DFT results

HSE06 gives the (101) surface of AgCu9 (space group P4/m) (12.2 Å film) a work function of 4.21 eV. SevenNet-l3i5 (machine-learned potential) predicts that MgAs2O6 (space group P-31m) has a volume of 10.5 Å³/atom. MACE-MPA-0 (machine-learned potential) gives Y2Sc2CdIn11 (space group Cm, #8) (two widely spaced dopants) an interaction energy of the pair (negative for attraction) of -0.033 eV. In experiments on TaPd3 (I4/mmm), the volume is 15.01 Å³/atom (diffraction). r2SCAN+SOC gives TaPd3 (space group P63/mmc, #194) a volume of 15.2 Å³/atom.